TiIrO3 (R3c) by SevenNet-l3i5 (machine-learned potential) (remark: without LO-TO splitting) -> top zone-centre optical mode 607 1/cm
β-N$_{4}$Si$_{3}$ (P6$_{3}$/m, No. 176), at p = 15 GPa by GFN1-xTB (tight binding) (remark: without LO-TO splitting) -> top zone-centre optical mode 941 1/cm [experiment: N4Si3 (beta, P63/m) at ambient pressure: highest zone-centre phonon 1045 cm⁻¹ (ceramic, 300 K, micro-Raman)]
BrLi$_{4}$N (P$\bar{4}$3m, No. 215) by revPBE (remark: without LO-TO splitting) -> top zone-centre optical mode 697 1/cm
S$_{4}$SnTi (P$\bar{3}$m1, No. 164), ε$_{biax}$ = +1.6% in the (0001) plane by LDA (remark: without LO-TO splitting) -> top zone-centre optical mode 363 1/cm
YScInN3 (I4mm), +2% biaxial strain in the (100) plane, other dimensions held by PET-OMAD-S (machine-learned potential) (remark: without LO-TO splitting) -> top zone-centre optical mode 553 1/cm
Ba$_{2}$BiNbO$_{6}$ (Amm2, No. 38) by SevenNet-0+D3(BJ) (machine-learned potential) (remark: without LO-TO splitting) -> top zone-centre optical mode 736 1/cm
MoNbS$_{8}$W$_{2}$ (Pmm2, No. 25) by GFN1-xTB (tight binding) (remark: without LO-TO splitting) -> top zone-centre optical mode 428 1/cm
GeHf$_{2}$O$_{8}$Ti (P2/m, No. 10) by PBEsol (remark: without LO-TO splitting) -> top zone-centre optical mode 799 1/cm
ZrTi4V2N7 (R3m) by PET-OMat-S (machine-learned potential) (remark: without LO-TO splitting) -> top zone-centre optical mode 587 1/cm
GaSe, sheet by r2SCAN+D3(BJ) (remark: without LO-TO splitting) -> top zone-centre optical mode 318 1/cm
Al$_{2}$AsP (P$\bar{4}$m2, No. 115) by PBE+D3(BJ) (remark: without LO-TO splitting) -> top zone-centre optical mode 422 1/cm
Be$_{5}$O$_{6}$Zn (Cm, No. 8) by SevenNet-0+D3(BJ) (machine-learned potential) (remark: without LO-TO splitting) -> top zone-centre optical mode 938 1/cm
N$_{2}$W (P$\bar{6}$m2, No. 187), +1% [1$\bar{1}$00] uniaxial strain by PBE (remark: without LO-TO splitting) -> top zone-centre optical mode 1053 1/cm
zinc-blende CdTe, ε$_{biax}$ = +2% in the (111) plane by PBE (remark: without LO-TO splitting) -> top zone-centre optical mode 128 1/cm [experiment: unstrained CdTe (F-43m): highest zone-centre phonon 141 cm⁻¹ (Raman scattering)]
CoHfSi (F$\bar{4}$3m, No. 216) by SevenNet-l3i5 (machine-learned potential) (remark: without LO-TO splitting) -> top zone-centre optical mode 287 1/cm
Al$_{2}$Cu (P$\bar{3}$m1, No. 164), ε$_{biax}$ = +3% in the (11$\bar{2}$0) plane by EAM (force field) (remark: doubtful: it relaxed to a cell whose proportions differ from the given one's by over 8%; without LO-TO splitting) -> top zone-centre optical mode 251 1/cm
GaInSe$_{2}$, sheet by PET-OMat-S (machine-learned potential) (remark: without LO-TO splitting) -> top zone-centre optical mode 253 1/cm
N$_{2}$OSi$_{2}$ (Cmc2$_{1}$, No. 36), ε$_{biax}$ = -1% in the (001) plane by PBEsol (remark: without LO-TO splitting) -> top zone-centre optical mode 1069 1/cm
AgCo$_{7}$Ta$_{4}$ (C2/m, No. 12) by EAM (force field) (remark: without LO-TO splitting) -> top zone-centre optical mode 404 1/cm
Mg2PCl (R3m), -1.2% biaxial strain in the (0001) plane by MACE-MPA-0 (machine-learned potential) (remark: without LO-TO splitting) -> top zone-centre optical mode 394 1/cm
PbSnSTe (Pmmn), +1.2% uniaxial strain along [001] by PET-OMat-S (machine-learned potential) (remark: without LO-TO splitting) -> top zone-centre optical mode 165 1/cm
Hg2SeTe (P3m1) by SevenNet-0 (machine-learned potential) (remark: without LO-TO splitting) -> top zone-centre optical mode 144 1/cm
AlIn$_{7}$N$_{3}$Sb$_{5}$ (P3m1, No. 156) by PET-OMat-S (machine-learned potential) (remark: without LO-TO splitting) -> top zone-centre optical mode 714 1/cm
1T-Se$_{2}$Ti by r2SCAN+D3(BJ) (remark: without LO-TO splitting) -> top zone-centre optical mode 308 1/cm